DFT results

| Formula | Symmetry | Case | Theory | Remark | Result | experimental value |
|---|---|---|---|---|---|---|
| KYS2 | R-3m | at 2 GPa | HSE06@PBE | - | theoretical band gap 3.26 eV | KYS2 (R-3m): band gap 4.01 eV (doped, band edge in photoluminescence excitation) |
| NaCl-type barium telluride | - | uniaxial [001] strain of +1.5% | PET-MAD-S 1.6 (machine-learned potential) | - | energy relative to the unstrained cell 2.025 meV/atom; uniaxial stress, positive in tension 0.950 GPa | - |
| zincblende aluminium phosphide | F-43m, No. 216 | -0.5% (001) biaxial strain | PBE+D3 | - | theoretical smallest direct gap 3.231 eV | unstrained AlP (zincblende, F-43m): smallest direct gap 3.63 eV (4 K, optical) |
| rhombohedral aluminium carbide | - | external pressure of 15 GPa | GGA-PBE | - | hole mass (harmonic mean over directions) 0.784 m_e | - |
| YSc<sub>2</sub>GaN<sub>4</sub> | Cmmm, No. 65 | - | r²SCAN | - | density 5.366 g/cm³; mean distance to the nearest neighbour 2.231 Å; lattice constant a 6.338 Å; lattice constant b 9.278 Å; lattice constant c 3.205 Å; mean distance from the Ga site to its 6 nearest neighbours 2.214 Å | - |
| CaCu<sub>2</sub>Si<sub>2</sub> | I4/mmm, No. 139 | at the lattice parameters of SrCu<sub>2</sub>Si<sub>2</sub> | GGA-PBEsol | - | density of states within about 0.2 eV of the Fermi level 0.312 states/eV per atom | - |
| magnesium aluminum oxide spinel | - | -4.5% (001) biaxial strain | LDA | doubtful | hole mass (harmonic mean over directions) 1.809 m_e | - |
| beta-tin Si | I41/amd | - | r²SCAN | - | elastic Debye temperature 583.2 K | Si (Fd-3m): Debye temperature 640 K |